First-principles data

## NbSe₂ (#160)
rev-vdW-DF2 results
energy of formation: -0.87 eV/atom

## Cu₂InAlS₂TeSe (#1), superlattice with a 1 + 1 repeat
DFT (PBEsol) results
hole mass (harmonic mean over directions): 0.292 m_e

## Ni₄In₃Sn₃ (#13), superlattice with a 2 + 2 repeat
HSE06 hybrid DFT results
calculated band gap: 0.00 eV

## CaFeRuNi₃ (#191), superlattice with a 1 + 1 repeat
DFT-LDA results
remark: doubtful: it includes the strain energy of another functional's geometry
energy of formation: 0.12 eV/atom

## CrMoP₂ (#187), superlattice with a 2 + 2 repeat
HSEsol results
elastic Debye temperature: 717.3 K

## BaSrAg₄Al₂ (#38), superlattice with a 1 + 1 repeat
PET-OMat-S (machine-learned potential) results
volume: 25.6 Å³/atom

## Ba₂Cd (#139)
DFT (PBEsol) results
volume: 43.6 Å³/atom
expt.: volume 46.23 Å³/atom (diffraction)

## K₂Au₄AsP (#82), superlattice with a 1 + 1 repeat
PET-OMat-S (machine-learned potential) results
energy of formation: -0.38 eV/atom

## V2Ru4ZnSi (P4/nmm), 2 + 2 superlattice
DFT (PBEsol) results
density of states within about 0.4 eV of the Fermi level: 0.338 states/eV per atom

## LaNiSiN (#129)
DFT (PBEsol) results
calculated band gap: 0.00 eV

## AgCu₃Au₃In (#187), superlattice with a 3 + 3 repeat
PET-MAD-S 1.6 (machine-learned potential) results
energy of formation: 0.01 eV/atom

## Ti₂Pd₂SiGe (#31)
DFT (PBEsol) results
calculated band gap: 0.00 eV

## B₂AsP (#115), superlattice with a 3 + 3 repeat
DD-PBE0 results
median energy of the optical transitions: 6.621 eV

## Ga₂AlInSe₂S₂ (#156), superlattice with a 1 + 1 repeat
r2SCANh results
calculated band gap: 2.23 eV

## Tl₂Al₂P₂SbAs (#25), superlattice with a 1 + 1 repeat
DFT-LDA results
remark: doubtful: it includes the strain energy of another functional's geometry
energy of formation: -0.06 eV/atom

## MgAl2Se4 (P-42m)
PET-OMAD-S (machine-learned potential) results
bulk modulus: 40 GPa

## YbPt₂As₂ (#69)
DFT (PBEsol) results
energy of formation: -0.69 eV/atom

## Fe₂CoNi₄W (#123), superlattice with a 1 + 1 repeat
GAM results
net moment: 0.87 μB/atom

## TaTiSi (#127), superlattice with a 1 + 1 repeat
r2SCAN+SOC results
energy of formation: -0.70 eV/atom

## Zn₄TeSSe₂ (#82), superlattice with a 1 + 1 repeat
MS0 results
hole mass (harmonic mean over directions): 0.299 m_e

## GdInO₃ (#164), superlattice with a 2 + 2 repeat
HSE06 hybrid DFT results
net moment: 1.40 μB/atom

## Sr₂MnZnO₂SeS (#156), superlattice with a 2 + 2 repeat
r2SCAN meta-GGA results
energy of formation: -2.08 eV/atom

## CePt₄ (#139)
LDA+SOC results
volume: 17.6 Å³/atom

## HfTiNi₃CuGa₂ (#156), superlattice with a 2 + 2 repeat
r2SCAN meta-GGA results
calculated band gap: 0.00 eV

## Ir₂SnGe (#187), superlattice with a 1 + 1 repeat
SOGGA results
transverse speed of sound in a polycrystal: 2.056 km/s
elastic Debye temperature: 265.7 K

## InSb₂Se, freestanding sheet
rVV10 results
remark: doubtful
work function: 5.52 eV

## Y₂Co₃RuSi₄ (#115)
PET-OMat-S (machine-learned potential) results
bulk modulus: 143 GPa

## HfZrCoNi (#38)
r2SCAN+rVV10 results
energy of formation: -0.37 eV/atom

## TiFe2Al (Fm-3m)
RPA@PBEsol results
remark: doubtful: it includes the strain energy of another functional's geometry
energy of formation: -0.37 eV/atom

## Pd₃Se (#63)
HISS results
volume: 16.5 Å³/atom

## Ti₆SnGeN₂ (#38), superlattice with a 1 + 1 repeat
HSE06 hybrid DFT results
energy of formation: -1.13 eV/atom

## Zr₄CoRh (#123), superlattice with a 1 + 1 repeat
SOGGA results
density of states within about 0.4 eV of the Fermi level: 1.023 states/eV per atom
spin polarisation near the Fermi level: -4.90 %
largest spin moment on one atom: 0.774 μB